DFT results

| crystal | symmetry | case | method | result | experimental value |
|---|---|---|---|---|---|
| FeO2 | Fd-3m | - | MACE-MPA-0 (machine-learned potential) | volume per atom 13 Å^3/atom | FeO2 (P1): volume = 14.21 Å³/atom (diffraction) |
| WReO6 | P4/mmm | - | MACE-MPA-0 (machine-learned potential) | C44 63.41 GPa; Poisson's ratio (Voigt–Reuss–Hill average) 0.267; longitudinal sound velocity v_l (polycrystalline) 7.257 km s⁻¹; isotropic aggregate V_S 4.092 km s⁻¹; Debye temperature from elastic constants 562.3 K | - |
| TiO2 | Pnma | -4.5% biaxial strain in the (001) plane | HSEsol | computed smallest direct gap 4.566 eV | unstrained TiO2 (anatase, I41/amd): smallest direct gap = 3.5 eV |
| WO2Cl | P4/mmm | -0.8% biaxial strain in the (001) plane | r²SCAN | DOS near E_F (about ±0.2 eV) 0.324 states/eV per atom; mean Fermi speed 6.449 10⁵ m/s | - |